{"compound": "Nowotny–Juza LiNZn", "method": "DFT (r2SCAN)", "compression modulus [GPa]": 129}
{"compound": "alpha-quartz GeO2", "space_group": "P3121", "method": "r2SCANh", "mean atomic volume [Å³ per atom]": 13.6, "observed": "volume = 13.54 Å³/atom (298 K, diffraction)"}
{"compound": "NiRh₂", "space_group": "Immm, no. 71", "method": "DFT (r2SCAN)", "compression modulus [GPa]": 238}
{"compound": "BiInTe₃", "space_group": "P2₁/m, no. 11", "system": "Mo_In center", "method": "the study of a defect in HSE06 (with r2SCAN+rVV10's lattice and size correction)", "deepest defect transition level measured from the nearer of the VBM and CBM (HSE06) [eV]": 0.29}
{"compound": "CdInZr₂", "space_group": "Cmmm, no. 65", "system": "(201)-oriented surface", "method": "DFT (r2SCAN)", "Ead (intact NH₃, r2SCAN) [eV]": -1.14}
{"compound": "C₂NbU", "space_group": "R3̄m, no. 166", "system": "V_C× center, carbon-rich environment", "method": "DFT-PBEsol", "formation energy [eV]": 1.61}
{"compound": "Bi₂S₂Se", "space_group": "Pnma, no. 62", "method": "HSE06+D3", "theoretical Eg [eV]": 1.51}
{"compound": "ilmenite-type CuO₃V", "space_group": "R3̄, no. 148", "method": "r2SCAN+rVV10", "magnetic moment per atom [Bohr magnetons per atom]": 0.00}
{"compound": "TiNiSi-type LaPtSn", "space_group": "Pnma", "method": "DFT-PBEsol", "formation energy per atom [eV per atom]": -1.06}
{"compound": "CdPt₃", "space_group": "Pm3̄m, no. 221", "system": "(111)-oriented surface", "method": "RPA, on RPBE's structures", "hydrogen adsorption energy in the random phase approximation [eV]": -0.58, "adsorption energy of CO in the random phase approximation [eV]": -1.43, "RPA adsorption energy of H relative to that of CO [eV]": 0.86}
{"compound": "Ba3InN", "space_group": "C2/m", "method": "r2SCAN+rVV10", "formation energy per atom [eV per atom]": -0.63}
{"compound": "BeCdGe₂P₄", "space_group": "I4̄, no. 82", "method": "r2SCAN+rVV10", "compression modulus [GPa]": 84}
{"compound": "CaGeSr", "space_group": "Pnma, no. 62", "system": "start: r²SCAN", "method": "G₀W₀@r2SCAN", "min. Eg^dir (G0W0, r2SCAN start) [eV]": 1.04, "minimum direct gap minus fundamental gap from G0W0 on top of r2SCAN [eV]": 0.02}
{"compound": "B₅CoO₁₀Y", "space_group": "P2₁/c, no. 14", "system": "V_O× center, oxygen-rich environment", "method": "r2SCAN+U", "formation energy [eV]": 6.01}
{"compound": "CGe₆Nb₁₀", "space_group": "P3̄1m, no. 162", "method": "DFT (r2SCAN)", "density ρ [g cm⁻³]": 8.43, "energy above the lowest-energy combination of other phases [meV atom⁻¹]": -25, "E_coh per atom [eV per atom]": 6.19, "electronic density of states at the Fermi level N(EF) [per eV per atom]": 0.55}
{"compound": "Cu₂Si", "space_group": "Fm3̄m, no. 225", "method": "DFT (r2SCAN)", "density ρ [g cm⁻³]": 6.26, "energy above the lowest-energy combination of other phases [meV atom⁻¹]": 134, "E_coh per atom [eV per atom]": 4.09, "electronic density of states at the Fermi level N(EF) [per eV per atom]": 0.35}
{"compound": "YInTe3", "space_group": "R3m", "system": "(11-20) surface", "method": "r2SCAN+rVV10", "specific surface energy [J m-2]": 0.61}
{"compound": "Ca₃O₇Si₂", "space_group": "P2₁/c, no. 14", "method": "r2SCAN+rVV10", "mean atomic volume [Å³ per atom]": 13.2, "observed": "volume = 13.35 Å³/atom (diffraction)"}
{"compound": "orthorhombic O₃SrZr", "space_group": "Pnma, no. 62", "method": "an estimate of Ce³⁺'s light (PBEsol ΔSCF and a learned potential's force constants, scaled to measurement)", "estimated Ce³⁺ 5d–4f photoluminescence (PL) energy [eV]": 3.29}
{"compound": "B₃FeMo₄", "space_group": "I4/mcm, no. 140", "system": "(001)-oriented surface", "method": "DFT (r2SCAN)", "r²SCAN adsorption energy of H [eV]": -0.87, "ΔE_OH* (r2SCAN) [eV]": -1.65, "atomic hydrogen adsorption energy minus OH adsorption energy from the r²SCAN meta-GGA [eV]": 0.78}
{"compound": "Mn4Fe3Al", "space_group": "R-3m", "system": "(01-12) surface", "method": "DFT (r2SCAN)", "specific surface energy [J m-2]": 1.99}
{"compound": "InScTe₃", "space_group": "C2/m, no. 12", "method": "r2SCAN+rVV10", "magnetic moment per atom [Bohr magnetons per atom]": 0.00}
{"compound": "F₆K₄Mn", "space_group": "R3̄c, no. 167", "method": "r2SCAN+U", "density ρ [g cm⁻³]": 2.89, "energy above the lowest-energy combination of other phases [meV atom⁻¹]": 8}
{"compound": "Rb2Pd3Se4", "space_group": "Fddd", "method": "hybrid DFT (HSE06)", "theoretical Eg [eV]": 1.67}
{"compound": "La4Cu3Si", "space_group": "Pm", "method": "DFT (r2SCAN)", "G [GPa]": 13, "Young's modulus (Y) [GPa]": 37}
{"compound": "Cu5Al6", "space_group": "Immm", "system": "(100) surface", "method": "DFT (r2SCAN)", "specific surface energy [J m-2]": 1.02}
{"compound": "Ag4ZrTe4", "space_group": "P2/m", "method": "r2SCAN+rVV10", "mean atomic volume [Å³ per atom]": 26.5}
{"compound": "Hg₃MgTe₄", "space_group": "P4̄3m, no. 215", "system": "(110)-oriented surface", "method": "r2SCAN+rVV10", "specific surface energy [J m-2]": 0.31}
{"compound": "CrFeO₃", "space_group": "R3̄, no. 148", "method": "r2SCAN+U", "formation energy of a surface O vacancy [eV]": 4.38}
{"compound": "Ga₃S₃Se", "space_group": "I4̄3m, no. 217", "system": "(100)-oriented surface", "method": "DFT (r2SCAN)", "Ead (intact H₂O, r2SCAN) [eV]": -0.48}
{"compound": "CuCd3AlTe5", "space_group": "C2221", "method": "r2SCAN+rVV10", "theoretical Eg [eV]": 1.25}
{"compound": "GeMgO₆Te", "space_group": "R3, no. 146", "method": "r2SCAN+U, scaled to measurement", "r²SCAN+U emission energy Eem of Mn²⁺ [eV]": 2.05}